Simulation summary

cotunnite-type CaH2 (Pnma) (-2.4% biaxial strain in the (010) plane) was studied in GGA-PBE (remark: doubtful), where its reciprocal of the direction-averaged inverse hole effective mass equals 2.176 mₑ. In3GaP4 (P-43m) was studied in GGA-PBEsol, where its lattice parameter a equals 5.767 Å, its mass density equals 4.659 g/cm^3, its mean nearest-neighbour distance equals 2.443 Å, its minimum distance from P to its nearest neighbors equals 2.387 Å and its longest P bond length in the first coordination shell equals 2.536 Å. Within SevenNet-l3i5 (machine-learned potential), L12 Fe3Ni is found to have a mean atomic volume of 11.6 Å3/atom. Within r²SCAN, Sn4Ge3C (P-43m) (+2.4% uniaxial deformation along [111]) (remark: doubtful) is found to have an electronic density of states near the Fermi level (within about 0.2 eV) of 0.093 states/eV per atom. Mn2SSe (C222) (shear strain of +3.38% between the [001] and [100] directions) was studied in GGA-PBE, where its mean nearest-neighbour distance equals 2.409 Å, its minimum distance from Mn to its nearest neighbors equals 2.377 Å and its longest Mn bond length in the first coordination shell equals 2.511 Å. Al2TeSe (P6_3mc) was studied in r²SCAN+D3(BJ), where its bulk elastic modulus equals 27 GPa. ZrW2Mo (P2/m) was studied in EAM (force field), where its min. optical phonon freq. at Γ (imag. as negative) equals 106.2 cm⁻¹. ScGaO3 (R3c) (at 5 GPa) was studied in GGA-PBEsol, where its mean atomic volume equals 10.4 Å3/atom. Within GGA-PBEsol, LiVF3 (R-3) is found to have a lattice parameter a of 4.822 Å, a length of lattice vector c of 15.09 Å, a mass density of 3.767 g/cm^3, a mean nearest-neighbour distance of 1.930 Å, a minimum distance from Li to its nearest neighbors of 1.899 Å and a longest Li bond length in the first coordination shell of 2.128 Å. Within MACE-MPA-0 (machine-learned potential), InScO3 (P6_3/mmc) is found to have a mean atomic volume of 13.2 Å3/atom. Mn3Co6In2Sb (P-3m1) was studied in GGA-PBEsol, where its maximum local spin moment equals 3.147 μB. hexagonal boron nitride was studied in GW (G0W0 from LDA), where its calculated electronic band gap equals 4.91 eV. Experiment gives it a band gap of 6.4 eV (hexagonal, approximate). Within PBE+U, MnGaAlO4 (Imma) is found to have a lattice parameter a of 5.851 Å, a lattice parameter b of 6.067 Å and a length of lattice vector c of 8.414 Å. Ta5MoC6 (C2/m) was studied in SevenNet-0 (machine-learned potential), where its min. optical phonon freq. at Γ (imag. as negative) equals 47.05 cm⁻¹. Within revTPSS, HfSiC2 (P3m1) is found to have a reciprocal of the direction-averaged inverse hole effective mass of 0.804 mₑ. Co2Cu (P-3m1) (under biaxial strain of -1.5% in the (0001) plane) was studied in GGA-PBEsol, where its net spin moment equals 1.04 μ_B/atom. Within GGA-PBE, Lu2V3Cu9P7 (Pm) is found to have a formation energy from the elements of -0.48 eV atom⁻¹. Within GGA-PBEsol, anti-CdCl2-type cesium oxide (under biaxial strain of -1% in the (0001) plane) (remark: without LO-TO splitting) is found to have a highest-frequency Γ mode without LO–TO splitting of 295 cm⁻¹. Within PET-OMat-S (machine-learned potential), MnSeTe (P2_1/c) is found to have a bulk elastic modulus of 96 GPa. MnFe4 (I4/mmm) (+2% (001) biaxial strain, out-of-plane dimension fixed) was studied in CHGNet 0.3.0 (machine-learned potential), where its E(ε) − E(0) equals 4.913 meV atom⁻¹ and its direction-averaged in-plane stress σip (positive for tension) equals 3.508 GPa. Within GGA-PBEsol, LaNiIn2 (Cmmm) is found to have an electronic density of states near the Fermi level (within about 0.2 eV) of 0.710 states/eV per atom. wurtzite copper hydride was studied in GGA-PBE, where its mean atomic volume equals 8.0 Å3/atom. Experiment gives it a volume of 8.36 Å³/atom (diffraction). Within GGA-PBE, TaSn (P-3m1) is found to have a mass density of 10.04 g/cm^3, a mean nearest-neighbour distance of 2.776 Å, a lattice parameter a of 4.436 Å, a length of lattice vector c of 5.816 Å and an average of the 4 shortest interatomic distances from the Ta site of 2.859 Å. Mo4S5Se3 (Cm) (-3.6% (100) biaxial strain, out-of-plane dimension fixed) was studied in PET-MAD-S 1.6+D3(BJ) (machine-learned potential), where its E(ε) − E(0) equals 41.22 meV atom⁻¹ and its direction-averaged in-plane stress σip (positive for tension) equals -10.24 GPa. Within GGA-PBE, Mg2CdZnO4 (P4mm) is found to have a reciprocal of the direction-averaged inverse hole effective mass of 0.745 mₑ. IrMn (P4/mmm) (-1.2% biaxial strain in the (001) plane) was studied in SCAN, where its net spin moment equals 0.00 μ_B/atom. Within PET-MAD-S 1.6 (machine-learned potential), CdPbSeTe (P3m1) is found to have a formation energy from the elements of -0.51 eV atom⁻¹. SnSi3C2Ge2 (P3m1) was studied in PET-MAD-S 1.6 (machine-learned potential), where its formation energy from the elements equals 0.39 eV atom⁻¹. W2S3Te (Pmn2_1) was studied in vdW-DF2, where its reciprocal of the direction-averaged inverse hole effective mass equals 0.924 mₑ. KGdSeTe (R3m) (under biaxial strain of +2.25% in the (0001) plane) was studied in GGA-PBE, where its maximum local spin moment equals 6.759 μB, its E(ε) − E(0) equals 6.250 meV atom⁻¹ and its direction-averaged in-plane stress σip (positive for tension) equals 1.350 GPa. Within GGA-PBEsol, Ta4Ti3C7 (Cm) is found to have a mean atomic volume of 10.6 Å3/atom. Li2ScTaCo4 (R-3m) (with the lattice vectors of Li2ScTaRh4) was studied in GGA-PBE, where its calculated electronic band gap equals 0.00 eV.